Calculations on CoPt2 [I41/amd, #141] with DFT-r2SCAN yield a magnetisation of 0.77 T, a size of the spin polarisation at Fermi level of 40 % and a lead of parallel spins over the best other order of 22 meV per magnetic atom.

With DFT-PBEsol, we obtain for La2NiP2 [P63/mmc, #194] a volume of 21.6 Å³/atom.

Calculations on Al2GeS [I-42d, #122] with HSE06, on the structure from r2SCANh, of the electrons alone, at long wavelengths yield a refractive index in HSE06 of 2.944 and a birefringence in HSE06 of 0.080.

Calculations on tetragonal BaO2 [I4/mmm] with DFT-r2SCAN yield a calculated least direct gap of 2.69 eV.

Calculations on NaCuSe2 [Pnnm, #58] (temperature: 600, bands: hse06, carriers: holes, doping: 19) with AMSET without the carriers' screening of phonons (r2SCAN's bands fitted to HSE06's, with spin-orbit coupling) yield a Seebeck coefficient with 10¹⁹ holes per cm³ at 600 K by AMSET of 411 μV/K, a peak power factor with holes at 600 K by AMSET of 17.0 μW/(cm K²), a peak power factor with holes at 600 K by AMSET along the best axis of 55.2 μW/(cm K²), a ratio of the best axis's peak power factor with holes at 600 K by AMSET to the worst axis's at that doping of 37.2 and a peak figure of merit with holes at 600 K for an assumed lattice of 0.45.

With DFT-HSE06, we obtain for Lu2GeO5 [C2/c] a lattice thermal conductivity in its best direction at 300 K by the Boltzmann equation in HSE06 of 3.70 W/(m K).

Experimentally, Bi3SbO7 (P-1) has a volume of 14.88 Å³/atom (diffraction). Calculations on Bi3SbO7 [Cmcm, #63] with DFT-r2SCAN yield a volume of 14.7 Å³/atom.

Calculations on Fe5Ni4 [I4/mmm, #139] with DFT-r2SCAN yield a largest atomic moment of 2.95 μB, a magnetisation of 1.94 T, a size of the spin polarisation at Fermi level of 58 % and a lead of parallel spins over the best other order of 34 meV per magnetic atom.

With r2SCAN, with independent particles, we obtain for HfCrSi [Pnma, #62] (gap: HSE06, wavelength: 193, period: 100, width: 30, height: 150) a film's refractive index n at 193 nm of 2.04 and a film's extinction coefficient k at 193 nm of 1.85.

Calculations on NaCaNdF6 (10-11) [P3, #143] with DFT-r2SCAN yield a surface energy of 0.74 J/m2.

Calculations on Cu2Ga2SeS3 [C2] with strained cells' levels (r2SCAN, without spin-orbit coupling) yield a holes' deformation potential of 1.7 eV.

With DFT-r2SCAN, we obtain for PrPdSn [Pnma, #62] a density of 8.47 g/cm³, an energy above competing phases of -43 meV/atom and a states at Fermi level of 0.67 per eV per atom.